{"compound": "Zr2TiN3", "space_group": "Immm", "method": "DFT-PBE", "calculated band gap [eV]": 0.00}
{"compound": "Na2In2GeS6", "space_group": "Cc", "system": "+1.6% uniaxial strain along [001], other dimensions held", "method": "HSE06@PBE", "calculated band gap [eV]": 3.37, "experiment": "unstrained Na2In2GeS6 (Cc): band gap = 3.17 eV (powder, 298 K, UV-vis diffuse reflectance)"}
{"compound": "Sc2YGaN4", "space_group": "Pmmm", "method": "WC", "calculated band gap [eV]": 0.49}
{"compound": "CsCeO2", "space_group": "P4/mmm", "method": "DFT-PBE", "calculated band gap [eV]": 0.00}